First-principles data

Crystal & Symmetry & System & experimental value & Method & Remark & Result \\
\hline
tetragonal Ni$_{2}$CuAl & No. 123 & - & - & PET-OMAD-S (machine-learned potential) & - & volume per atom 11 Å³ per atom \\
cubic MnNi$_{7}$ & No. 225 & ε$_{biax}$ = -0.75% in the (001) plane & - & DFT (LDA) & - & density of states N(E) averaged over approximately E$_{F}$ ± 0.2 eV 1.444 states/eV per atom; degree of spin polarisation around E$_{F}$ -45.52 %; largest atomic spin magnetic moment 3.016 μB \\
tetragonal Nb$_{3}$RuMo$_{4}$ & No. 123 & - & - & DFT-r2SCAN & - & mass density 9.765 g/cm³; average nearest-neighbor distance 2.753 angstrom; lattice parameter along the a axis 3.189 angstrom; c-axis length 12.77 angstrom; mean distance d$_{avg}$ of the 8 nearest atoms from the Ru site 2.729 angstrom \\
cubic Ag$_{3}$BiSe$_{4}$ & No. 215 & - & - & AM05 & without LO-TO splitting & highest phonon wavenumber at q = 0 (without LO–TO splitting) 175 cm⁻¹ \\
monoclinic ScSb$_{3}$Ga$_{4}$O$_{12}$ & No. 3 & - & - & MACE-MPA-0+D3(BJ) (machine-learned potential) & doubtful: the cell and its end members may not have kept one structure & energy relative to the composition-weighted average of ScGaO$_{3}$ and SbGaO$_{3}$ in their Pcca forms 17.68 meV atom⁻¹ \\
rhombohedral Ti$_{2}$Pt$_{2}$GePb & No. 160 & - & - & DFT (LDA) & without LO-TO splitting & highest phonon wavenumber at q = 0 (without LO–TO splitting) 291 cm⁻¹ \\
tetragonal rutile vanadium dioxide & - & -1% [110] uniaxial strain & unstrained VO2 (monoclinic): band gap = 0.7 eV (semiconducting phase below 67 C) & BEEF-vdW & - & computed energy band gap 0.0 eV \\
trigonal Nb$_{3}$VGa$_{2}$C$_{2}$ & No. 156 & - & - & DFT-PBEsol & - & density of states N(E) averaged over approximately E$_{F}$ ± 0.2 eV 0.473 states/eV per atom; G$_{VRH}$ 118.5 GPa; VRH Young's modulus 294.8 GPa; elastic constant C$_{11}$ 337.5 GPa; elastic constant C$_{12}$ 95.97 GPa; elastic constant C$_{13}$ 139.4 GPa \\
orthorhombic TaGe$_{2}$ (tantalum digermanide) & No. 70 & - & - & DFT-PBEsol & - & enthalpy of formation -0.3 eV/atom \\
orthorhombic ZrRhPdAu & No. 47 & +0.8% [010] uniaxial strain & - & DFT-PBEsol & without LO-TO splitting & highest phonon wavenumber at q = 0 (without LO–TO splitting) 199 cm⁻¹ \\
Hf4N3O & Cmmm & - & - & AM05 & - & volume per atom 11 Å³ per atom \\
cubic Ti$_{2}$MoNi & No. 225 & using the Ti$_{2}$MoAl cell parameters & - & optB88-vdW+SOC & - & magnetic moment 0.0 μ_B/atom \\
triclinic TiTa$_{4}$Mo & No. 2 & - & - & DFT-PBEsol & - & volume per atom 17 Å³ per atom \\
L12 TiPt$_{3}$ & - & - & - & WC & - & density of states N(E) averaged over approximately E$_{F}$ ± 0.2 eV 0.432 states/eV per atom; ⟨v$_{F}$⟩ 2.549 10⁵ m/s \\
orthorhombic ScTiNO$_{2}$ & No. 24 & - & - & r2SCAN+rVV10 & - & enthalpy of formation -2.9 eV/atom \\
CsMgAuSe2 & Cmme & on the lattice of CsMgAuTe2 & - & DFT-r2SCAN & - & average electronic part of the relative permittivity 4.048; orientationally averaged refractive index in the long-wavelength limit 2.012 \\
tetragonal Ag$_{2}$Cu$_{2}$TiTe$_{4}$ & No. 121 & ε$_{biax}$ = -0.75% in the (001) plane & - & r2SCAN0 & - & volume per atom 27 Å³ per atom \\
rhombohedral KGeAs & No. 160 & - & - & PET-OMat-S (machine-learned potential) & - & elastic constant C$_{44}$ 16.07 GPa; ν (Hill average) 0.232; longitudinal acoustic velocity (polycrystalline average) 3.849 km/s; transverse sound velocity v$_{t}$ of the polycrystalline aggregate 2.273 km/s; Debye temperature (elastic) 245.8 K \\
monoclinic Mg$_{4}$Pt$_{3}$AuGa$_{2}$ & No. 5 & - & - & OFR2 & - & volume per atom 17 Å³ per atom \\
Ba2SrWO6 & Fm-3m & on the lattice of Ba2CaWO6 & - & DFT-r2SCAN & - & ε$_{s}$ 43 \\
hexagonal YCu & No. 194 & - & - & DFT-PBEsol & without LO-TO splitting & highest phonon wavenumber at q = 0 (without LO–TO splitting) 297 cm⁻¹ \\
RbPbTlBr6 & P312 & +1.5% biaxial strain in the (11-20) plane, other dimensions held & - & DFT-r2SCAN & - & average electronic part of the relative permittivity 3.350; orientationally averaged refractive index in the long-wavelength limit 1.830 \\
rhombohedral Al$_{4}$PAs$_{3}$ & No. 160 & - & - & PET-OMAD-S (machine-learned potential) & - & lowest q = 0 optical phonon frequency ν$_{opt}$ (minus sign if imaginary) 55.82 cm⁻¹; average lattice thermal conductivity at 300 K 42.05 W/(m·K); phonon thermal conductivity κ$_{ph}$ in the plane normal to c at 300 K 47.01 W/(m·K); average lattice thermal conductivity of the isotopically pure crystal at 300 K 42.05 W/(m·K) \\
double perovskite Ba$_{2}$ScNbO$_{6}$ & - & at a pressure of 4 GPa & Ba2ScNbO6 (Fm-3m) at ambient pressure: a = 8.234 Å (X-ray powder diffraction) & DFT-r2SCAN & - & lattice parameter along the a axis 8.180 angstrom; mass density 6.170 g/cm³; average nearest-neighbor distance 2.181 angstrom; d$_{min}$(Sc–first shell) 2.102 angstrom; distance from Sc to its farthest first-shell neighbor 2.102 angstrom; volumetric change -2.324 % \\
orthorhombic Rh$_{2}$CuAl$_{3}$ & No. 65 & - & - & HISS & - & computed energy band gap 0.0 eV \\
orthorhombic Mo$_{5}$RuCuAl & No. 25 & - & - & PET-OMat-S (machine-learned potential) & - & volume per atom 15 Å³ per atom \\
HgZn5Te6 & P3m1 & - & - & DFT-PBEsol & - & electron effective mass m* 0.06 mₑ \\
TaO2At & Cmcm & - & - & HISS & - & computed energy band gap 1.2 eV \\
tetragonal Ca$_{2}$AuIn & No. 123 & - & - & LDA (VWN) & - & density of states N(E) averaged over approximately E$_{F}$ ± 0.2 eV 0.628 states/eV per atom \\
tetragonal Ag$_{2}$HgSiS$_{4}$ & No. 121 & - & - & DFT-PBEsol & doubtful & average electronic part of the relative permittivity 8.451; orientationally averaged refractive index in the long-wavelength limit 2.907 \\
monoclinic Ag$_{4}$Au$_{2}$TaNbSe$_{3}$S$_{5}$ & No. 6 & - & - & r2SCAN+SOC & - & energy relative to the composition-weighted average of Ag$_{4}$Au$_{2}$TaNbS$_{8}$ and Ag$_{4}$Au$_{2}$TaNbSe$_{8}$ in their P$\bar{4}$m2 forms -4.032 meV atom⁻¹ \\
cubic Sr$_{2}$CdH$_{6}$ & No. 225 & - & - & PET-OMAD-S (machine-learned potential) & - & volume per atom 12 Å³ per atom \\